DFT results

Q: What does DFT-PBEsol give for ordered Ba0.5Sr0.5HfO3 in P4/mmm, #123?
A: The atomic volume is 14.1 Å^3/atom.

Task: estimate the DFT-PBE result for NiAs-type NiBi.
Answer: atomic volume 19.8 Å^3/atom

Task: estimate the SevenNet-l3i5 (machine-learned potential) result for SrMg2Bi2 in P-3m1, #164.
Answer: atomic volume 32.9 Å^3/atom

Q: What does PET-OMAD-S (machine-learned potential) give for Mg4SnN4 in P-43m?
A: The atomic volume is 13.1 Å^3/atom.

Experiment gives unstrained MgW (P2/c) a volume of 32.58 Å³/atom (diffraction).
Task: estimate the DFT-PBEsol result for MgW in Cmmm (-1% biaxial strain in the (010) plane).
Answer: atomic volume 16.4 Å^3/atom

Task: estimate the DFT-PBEsol result for ordered Mg0.25Zn0.75Te in Amm2, #38 (ε_biax = +0.75% in the (001) plane).
Answer: atomic volume 29.4 Å^3/atom

Q: What does PBEsol+D3 give for CdZnS2 in R3m?
A: The atomic volume is 21.6 Å^3/atom.

Q: What does MACE-MPA-0 (machine-learned potential) give for Fe2CoPtNi4 in Pmm2, #25 (+3% [010] uniaxial strain)?
A: The atomic volume is 12.0 Å^3/atom.

Q: What does SevenNet-l3i5+D3(BJ) (machine-learned potential) give for MgSc2HfO6 in Imm2, #44?
A: The atomic volume is 11.9 Å^3/atom.

Task: estimate the DFT (LDA) result for TaNbCN in Pmn2_1, #31.
Answer: atomic volume 10.8 Å^3/atom

Task: estimate the DFT-r2SCAN result for PbAl7 in P4/mmm, #123.
Answer: atomic volume 18.2 Å^3/atom

Q: What does MACE-MPA-0 (machine-learned potential) give for ordered Mg0.5Zn0.5GeO3 in R3, #146?
A: The atomic volume is 10.2 Å^3/atom.

Task: estimate the DFT-PBEsol result for TiNbGe2Si2 in C2.
Answer: atomic volume 14.9 Å^3/atom

Q: What does DFT-PBEsol give for Pb3ZrO5 in I4/mcm, #140?
A: The atomic volume is 16.1 Å^3/atom.

Q: What does SevenNet-0 (machine-learned potential) give for AgNa2N in P4/mmm, #123?
A: The atomic volume is 23.4 Å^3/atom.

Task: estimate the DFT (LDA) result for ordered ZnSe0.5Te0.5 in R3m, #160.
Answer: atomic volume 24.6 Å^3/atom

Task: estimate the DFT-PBEsol result for HfTaNb2Si8 in Imm2, #44.
Answer: atomic volume 15.1 Å^3/atom

Q: What does DFT-PBE give for SnGe7Pb4 in Cm?
A: The atomic volume is 30.8 Å^3/atom.

Task: estimate the GFN1-xTB (tight binding) result for MoZrS4 in Cmmm, #65 (remark: doubtful: it relaxed to a cell whose proportions differ from the given one's by over 8%).
Answer: atomic volume 21.0 Å^3/atom

Q: What does PBE+D3(BJ) give for LaAlTe3 in I-4m2?
A: The atomic volume is 36.4 Å^3/atom.

As measured, MgPbF6 (R-3) at ambient pressure has a volume of 13.88 Å³/atom (diffraction).
Q: What does MACE-MPA-0 (machine-learned potential) give for MgPbF6 in P4/mmm, #123 (at p = 4.5 GPa)?
A: The atomic volume is 17.5 Å^3/atom.

Q: What does DFT-PBEsol give for β-HfMo2O8 (ε_biax = -1% in the (001) plane)?
A: The atomic volume is 12.5 Å^3/atom.

Experimentally, unstrained SiC (P3m1) has a volume of 10.33 Å³/atom (diffraction).
Task: estimate the PET-OMat-S (machine-learned potential) result for 33R-SiC (+1.5% [11-20] uniaxial strain).
Answer: atomic volume 10.6 Å^3/atom

Task: estimate the DFT-PBEsol result for InGaNSb in R3m, #160 (-2.4% [0001] uniaxial strain).
Answer: atomic volume 21.2 Å^3/atom

Task: estimate the PBE+D3(BJ) result for LiCH3O3 in Pna2_1, #33 (at p = 4 GPa).
Answer: atomic volume 8.3 Å^3/atom

Task: estimate the DFT-PBE result for AlB2P3 in R32, #155.
Answer: atomic volume 17.8 Å^3/atom

Q: What does DFT-PBEsol give for RuNi3GeSi3 in R3, #146?
A: The atomic volume is 11.8 Å^3/atom.

When unstrained LaNi2 (Fd-3m) is measured, the volume is 15.86 Å³/atom (diffraction).
Task: estimate the PET-OMAD-S (machine-learned potential) result for C15 LaNi2 in Fd-3m (-3% biaxial strain in the (001) plane).
Answer: atomic volume 15.5 Å^3/atom

Q: What does PET-MAD-S 1.6 (machine-learned potential) give for ordered Al0.75In0.25N in Pm-3m, #221?
A: The atomic volume is 9.5 Å^3/atom.

Task: estimate the revPBE result for Na6SbBi in P-6m2 (+2% uniaxial strain along [0001]).
Answer: atomic volume 32.5 Å^3/atom

Q: What does PBEsol+D3(BJ)-ATM give for MgBr2 in P42/mnm?
A: The atomic volume is 25.4 Å^3/atom.

Q: What does DFT-PBEsol give for YLu3Ni4Sb4 in P-43m, #215 (at p = 3 GPa)?
A: The atomic volume is 19.4 Å^3/atom.